DFT results

* dicalcium aluminate (Ima2), Co_{Ca}, 1/8 substitution: DFT-PBEsol substitution energy 6.13 eV
* EuAg5 (P6/mmm), La_{Eu}, 1/6 substitution: DFT-r2SCAN density of states within about 0.4 eV of the Fermi level 0.988 states/eV per atom, spin polarisation near the Fermi level 59.97 %, net spin moment of the cell 37.04 μB, largest spin moment on one atom 6.963 μB
* ScFe4Al8 (I4/mmm), Ni substituting for Fe, 1 in 8: PBEsol+DMFT largest lasting moment of a d shell in the paramagnet 1.070 μB, largest instantaneous moment of a d shell 1.908 μB
* Y2Pd3AgAl4 (C222), In_{Pd} (4-fold site), 1/9 substitution: DFT-r2SCAN lattice constant a 5.979 Å, lattice constant b 6.013 Å, lattice constant c 10.59 Å, mean distance from the doped site to its 4 nearest neighbours 2.764 Å, change in volume per atom 1.753 %
* PtCu5 (P2/m): DFT-r2SCAN energy of formation -0.08 eV/atom
* SrAg3Ga9 (P-1), neutral V_{Ga} (10-fold site), 26-site supercell, all Δμ = 0 relative to the elemental phases: PET-OMat-S (machine-learned potential) defect formation energy -0.11 eV
* 3R-gallium selenide, Fe_{Se} (site 2 of 2), 1/14 substitution: HSE06+D3(BJ) (remark: doubtful) computed widest gap near the Fermi level 0.419 eV; vs observed: undoped GaSe (R3m): band gap = 2.0 eV
* Fe5CoPt4 (Pmmm), (110) surface, 8.6 Å film: DFT-HSE06 (remark: doubtful: it includes the strain energy of another functional's geometry) surface energy 1.77 J/m2